According to r²SCANh, monoclinic Cu₂MoO₄ in C2/c (treated as non-magnetic) has a mean atomic volume of 14 A^3/atom.
According to DFT-r2SCAN, rhombohedral HfTaC₂ in R-3m has a mean atomic volume of 12 A^3/atom.
According to DFT-r2SCAN, rhombohedral InZr₄Se₈ in R-3m has a mean atomic volume of 29 A^3/atom.
Experimentally, SmPd2Ga2 (I4/mmm) has a volume of 18.52 Å³/atom (298 K, diffraction). At the DFT-r2SCAN level, tetragonal SmPd₂Ga₂ in I4/mmm shows a mean atomic volume of 19 A^3/atom.
According to DFT-r2SCAN, orthorhombic YFe in Cmcm has a mean atomic volume of 22 A^3/atom.
At the r²SCAN+rVV10 level, tetragonal Ga₄PbSb₂Te in I-42m shows a mean atomic volume of 30 A^3/atom.
According to r²SCANh, triclinic Ag₇Cd₄MnSi₄S₁₆ in P1 has a mean atomic volume of 22 A^3/atom.
At the r²SCAN+rVV10 level, orthorhombic MgZnGe in Pnma shows a mean atomic volume of 17 A^3/atom.
At the DFT-r2SCAN level, tetragonal LaNiRuGe₂ in P4/nmm shows a mean atomic volume of 18 A^3/atom.
At the DFT-r2SCAN level, tetragonal Zr₃P in P4₂/n (treated as non-magnetic) shows a mean atomic volume of 20 A^3/atom.
According to r²SCANh, trigonal Ca₇SnSi₈Te₈O₄₈ in P312 has a mean atomic volume of 12 A^3/atom.
At the DFT-r2SCAN level, orthorhombic Sc₂SbS in Pnma shows a mean atomic volume of 22 A^3/atom.
According to DFT-r2SCAN, orthorhombic TiNiAs in Pnma has a mean atomic volume of 14 A^3/atom.
According to r²SCAN+rVV10, triclinic AgAu₃In₄Te₈ in P1 has a mean atomic volume of 33 A^3/atom.
As measured, Ca3SiO (Pnma) has a volume of 20.98 Å³/atom (diffraction). At the r²SCAN+rVV10 level, Ca3SiO in Pnma shows a mean atomic volume of 21 A^3/atom.
According to DFT-r2SCAN, ScTaN2 in P63/mmc has a mean atomic volume of 11 A^3/atom.